First-principles data

| formula | space group | system | theory | remark | result | measured |
|---|---|---|---|---|---|---|
| C40 vanadium disilicide | P6422 | - | PET-OMat-S (machine-learned potential) | - | volume per atom 13 Å³/atom | volume 12.82 Å³/atom (diffraction) |
| Cd4Se3Te | Amm2 | Sb substituting for Te, 1 in 4 | r2SCAN | - | lattice constant a 4.353 Å; b-axis lattice constant 8.845 Å; unit-cell edge length c 12.60 Å; average distance from the impurity site to the 4 nearest atoms 2.753 Å; relative change in volume per atom -0.189 % | - |
| monoclinic CdZnGeO4 | Cm | neutral cadmium vacancy (V_Cd) (5-fold site), 28-atom host supercell | HSE06 | - | total spin moment per cell 2 Bohr magnetons; largest atomic spin magnetic moment 0.561 Bohr magnetons | - |
| K2ZrTaO6 | Fm-3m | Sn substituting for Zr, 1 in 4 | r2SCAN | - | lattice constant a 8.151 Å; average distance from the impurity site to the 6 nearest atoms 2.078 Å; relative change in volume per atom -0.830 % | - |
| Mg4Cu5Zn | P4/mmm | - | SevenNet-0 (machine-learned potential) | - | bulk modulus 78 GPa | - |
| chalcopyrite magnesium silicon arsenide | I-42d | calcium replacing magnesium (Ca_Mg), substitution level 1/16 | HSE06 | - | computed largest spacing between adjacent energy levels near the Fermi level 1.836 eV; computed HOMO-LUMO energy gap ΔE_HL 1.836 eV | undoped MgSiAs2 (I-42d): band gap 1.83 eV |
| alpha-cristobalite germanium dioxide (100) surface | - | 10.0 Å thick film | r2SCAN+rVV10 | - | computed E_g (direct) 4.055 eV | bulk GeO2 (rutile, P42/mnm): band gap 4.68 eV (10 K, optical absorption) |
| orthorhombic Cs2PbCl2IBr | Fmm2 | - | LDA | doubtful: it includes the strain energy of another functional's geometry | ΔH_mix relative to Cs2PbCl2Br2 (I4/mmm) and Cs2PbCl2I2 (I4/mmm) 2.868 meV per atom | - |
| CoNi5 | Cmmm | (100) surface, 10.4 Å film | r2SCAN | - | DOS near E_F (about ±0.2 eV) 0.985 states/eV per atom; spin polarization around the Fermi energy -76.24 %; largest atomic spin magnetic moment 2.129 Bohr magnetons | - |
| Ruddlesden-Popper Ba2ZrO4 | I4/mmm | germanium replacing oxygen (Ge_O) (next to 1 Zr), substitution level 1/20 | B3LYP | - | computed largest spacing between adjacent energy levels near the Fermi level 1.863 eV; computed HOMO-LUMO energy gap ΔE_HL 0.000 eV; total spin moment per cell 2 Bohr magnetons; largest atomic spin magnetic moment 0.924 Bohr magnetons | - |
| tetragonal BaCaZn (110) surface | P4/nmm | 5.4 Å thick film | r2SCAN | - | DOS near E_F (about ±0.2 eV) 1.046 states/eV per atom | - |
| WMo2Co2 | I4mm | (110) surface, 8.8 Å film | HSE12 | - | computed E_gap 0.0 eV | - |
| L12 Ni3Fe (311) surface | Pm-3m | 6.3 Å thick film | EAM (force field) | - | E_surf 2.1 J/m2 | - |
| CrB-type YGe | Cmcm | - | optPBE-vdW | doubtful: it includes the strain energy of another functional's geometry | E_form -0.9 eV atom⁻¹ | - |
| orthorhombic LaPd3Sn | Imma | - | r2SCAN | - | E_form -0.7 eV atom⁻¹ | - |
| monoclinic MgHg2Zn2Te5 | Cm | neutral antisite mercury on the zinc sublattice (Hg_Zn) (site 1 of 2), 30-atom cell, chemical potentials of the pure elements | r2SCAN+SOC | doubtful: it includes the strain energy of another functional's geometry | ΔE_f 0.5 eV | - |
| monoclinic Hf2Zr2C2SO | P2/m | - | LDA | - | DOS near E_F (about ±0.4 eV) 0.287 states/eV per atom | - |
| Mg2Ga2Al3 | C2/m | (001) surface, 13.3 Å film | LDA | - | DOS near E_F (about ±0.2 eV) 0.452 states/eV per atom | - |
| monoclinic stannous chloride (SnCl2) | C2/m | - | LDA | - | computed largest spacing between adjacent energy levels near the Fermi level 1.834 eV; computed HOMO-LUMO energy gap ΔE_HL 1.834 eV | SnCl2 (Pnma): band gap 3.9 eV |
| FrGaP | Immm | (100) surface, 3.9 Å film | r2SCAN+SOC | - | CBM depth below vacuum 1.9 eV | - |
| tetragonal TiPt2Cu (110) surface | P4/mmm | 11.4 Å thick film | r2SCAN | - | DOS near E_F (about ±0.2 eV) 0.361 states/eV per atom | - |
| ScZn2BiO6 | R3 | neutral Sc-on-Zn antisite (site 1 of 2), 40-atom cell, from the pure elements | vdW-DF-C09 | doubtful: it includes the strain energy of another functional's geometry | ΔE_f -5.8 eV | - |
| cubic Rb2AgRhCl6 (110) surface | Fm-3m | 14.0 Å thick film | vdW-DF | - | CBM depth below vacuum 5.4 eV | - |
| rhombohedral FeCu2Al4 (0001) surface | R-3m | 6.6 Å thick film | r2SCAN | - | E_surf 1.5 J/m2 | - |